Crystal  Symmetry  Method  Volume [Å³/atom]  lab value
trigonal ZrWMoO8  P3m1  r²SCAN+D4  16.1  -
W2Si  Fddd  r2SCAN meta-GGA  14.4  -
tetragonal CaLa2Sb2  P4/mbm  r²SCAN+rVV10  32.2  -
orthorhombic LaNb8O14  Pbam  r2SCAN meta-GGA  12.3  -
orthorhombic K2NaAlAs2  Ibam  r2SCAN meta-GGA  27.1  -
cubic CeB6  Pm-3m  r2SCAN meta-GGA  10.0  volume = 10.12 Å³/atom (165 K, diffraction)
monoclinic Rb24La7ReSb16O48  Cm  r2SCAN meta-GGA  21.2  -
Cd8Zn23CoTe32  P-42m  DFT (PBEsol)  29.3  -
triclinic Fe2Co13  P-1  r2SCAN meta-GGA  10.9  -
tetragonal Pr6Zn5  I4/mmm  r2SCAN meta-GGA  26.4  -
Tb4ZnSi3  Pmm2  r2SCAN meta-GGA  22.4  -
W2O3(PO4)2  Pnma  r2SCAN meta-GGA  13.2  -
Nb5GaSi2  I4/mcm  r2SCAN meta-GGA  16.4  -
triclinic MnGe2Se4  P-1  r²SCAN+rVV10  25.0  -
sulvanite Cu3NbS4  P-43m  r2SCAN meta-GGA  20.6  volume = 20.80 Å³/atom (294 K, diffraction)
monoclinic LiMnTiO4  C2/c  r²SCAN+U  10.6  -
rhombohedral Os3Te8  R-3  r²SCAN+rVV10  24.6  -
trigonal BiZn32Ta15O72  P3  r2SCAN meta-GGA  11.0  -
orthorhombic La4O4S3  Amm2  r²SCAN+rVV10  19.8  -
orthorhombic Bi2SeS2  Pnma  r²SCAN+rVV10  26.7  -
orthorhombic TiGeO4  Cmmm  HSE06 hybrid DFT  9.8  -
tetragonal Pt2AgIn  P4/mmm  r2SCAN meta-GGA  16.7  -
tetragonal ErPd5Si  P4/mmm  r2SCAN meta-GGA  16.1  -
orthorhombic YZrGa3  Cmmm  r2SCAN meta-GGA  20.3  -